Calculated properties

* IrPS in P213, +3.6% uniaxial strain along [001], other dimensions held: HSE calculated band gap E_g 2.74 eV
* TiAgZnAl in Pmmm, no. 47: MS2 calculated band gap E_g 0.00 eV
* LaCoP in I4₁md, no. 109, on the lattice of LaRhP: HSE (remark: doubtful) calculated band gap E_g 0.22 eV
* Sn₃Si₄ in R-3m, no. 166: GGA-PBEsol calculated band gap E_g 0.00 eV
* Ga₆PAs₅ in P-4m2, no. 115, on the lattice of Al6PAs5: HSE calculated band gap E_g 1.53 eV
* BiSbV₂O₈ in P2, no. 3, +1.5% biaxial strain in the (100) plane: r²SCAN calculated band gap E_g 2.73 eV
* TaPd₂ in Immm, no. 71, -2.25% uniaxial strain along [001], other dimensions held: HISS calculated band gap E_g 0.00 eV
* Ti₄InSnC₂ in P-6m2, no. 187, on the lattice of Ti4InAlC2: HSE calculated band gap E_g 0.00 eV
* HfZrPtS₆ in P3m1, no. 156, +0.75% biaxial strain in the (0001) plane: LDA calculated band gap E_g 0.54 eV
* VInAsF₆ in P3, no. 143, on the lattice of VInSbF6: HSE (remark: doubtful: it relaxed to a cell whose proportions differ from the given one's by over 8%) calculated band gap E_g 3.25 eV
* Sr₂CaPbTe₄ in P2/m, no. 10: evGW0@r2SCAN calculated band gap E_g 3.07 eV
* Hf2WNi in P4/mmm: MS0 calculated band gap E_g 0.00 eV
* Sr2SeH2 in I4/mmm: SCAN0 calculated band gap E_g 4.06 eV
* InSn in C2/m: r²SCAN calculated band gap E_g 0.00 eV [experiment: InSn (phase not stated): band gap 0 eV (a metal, no gap)]
* W₂Mo₂S₇Se in P3m1, no. 156: rVV10 calculated band gap E_g 0.62 eV
* InGaAl₄P₆ in P3m1, no. 156, -1% biaxial strain in the (0001) plane: revPBE0 calculated band gap E_g 2.41 eV
* La₂ScAlO₆ in P-6m2, no. 187: revPBE0+SOC calculated band gap E_g 3.71 eV
* Pb₂ScNbO₆ in P4/mmm, no. 123, on the lattice of Pb2AlNbO6: HSE calculated band gap E_g 2.11 eV [experiment: unstrained Pb2ScNbO6 (alloy, Pm-3m): band gap 3.2 eV (optical absorption edge)]
* BeZnSTe in R3m, no. 160, +1.6% uniaxial strain along [0001]: HSE calculated band gap E_g 1.63 eV
* cubic double perovskite Sr₂AlNbO₆, +2% biaxial strain in the (111) plane: rSCAN calculated band gap E_g 3.33 eV
* Ni₂CuAl₃ in P-3m1, no. 164: mBEEF calculated band gap E_g 0.00 eV
* ZnTe: GLLB-SC calculated band gap E_g 1.96 eV [experiment: band gap 2.25 eV (zinc blende)]
* antifluorite Ca₂Ge, +1.5% biaxial strain in the (001) plane: LC-ωPBE calculated band gap E_g 4.79 eV
* NaBaLaI₆ in P3, no. 143: DD-RSH-CAM calculated band gap E_g 4.58 eV